Calculations on NiPt7Sn8 in P-3m1 with GGA-PBEsol yield an average volume per atom of 20 Å³ per atom.
Calculations on orthorhombic ScHf2La6 in Immm, No. 71 with r²SCAN yield an average volume per atom of 31 Å³ per atom.
Calculations on CsPbInBrCl5 in P1 with SevenNet-l3i5 (machine-learned potential) yield an average volume per atom of 40 Å³ per atom.
With MACE-MPA-0 (machine-learned potential), we obtain for monoclinic InCsBr2 in C2/c, No. 15 (remark: doubtful: it relaxed to a cell whose proportions differ from the given one's by over 8%) an average volume per atom of 47 Å³ per atom.
Calculations on monoclinic Ta3Hf2Sb4 in Cm, No. 8 with GGA-PBEsol yield an average volume per atom of 22 Å³ per atom.
Calculations on GdCoPb2Si in Fmm2 with r²SCAN yield an average volume per atom of 22 Å³ per atom.
With r²SCAN, we obtain for orthorhombic Ni5Fe3 in Cmmm, No. 65 an average volume per atom of 11 Å³ per atom.
Calculations on hexagonal RuV3Zr2 in P6_3/mmc, No. 194 with GGA-PBEsol yield an average volume per atom of 16 Å³ per atom.
Experimentally, MgF2 (P42/mnm) has a volume of 10.87 Å³/atom (diffraction). Calculations on α-PbO2-type magnesium fluoride with HSE yield an average volume per atom of 11 Å³ per atom.
Calculations on tetragonal Ti2YS4I in P4/mmm, No. 123 with PET-OMAD-S (machine-learned potential) yield an average volume per atom of 25 Å³ per atom.
With r²SCAN, we obtain for hexagonal NiLaGe in P6_3/mmc, No. 194 an average volume per atom of 21 Å³ per atom.
Calculations on orthorhombic ordered Si0.5Ge0.5 in Pnnm, No. 58 with r²SCAN yield an average volume per atom of 21 Å³ per atom.
Calculations on full-Heusler AuBa2Sb with r2SCAN+D3(BJ) yield an average volume per atom of 35 Å³ per atom.
With PET-OMat-S (machine-learned potential), we obtain for MgSbSe2I in C2/m an average volume per atom of 29 Å³ per atom.
Experimentally, NaGaO2 (Pna21) has a volume of 13.12 Å³/atom (diffraction). Calculations on NaGaO2 in Pna21 with r2SCAN+rVV10 yield an average volume per atom of 13 Å³ per atom.
With r²SCAN, we obtain for rhombohedral ordered K0.8Na0.2At in R-3m, No. 166 an average volume per atom of 46 Å³ per atom.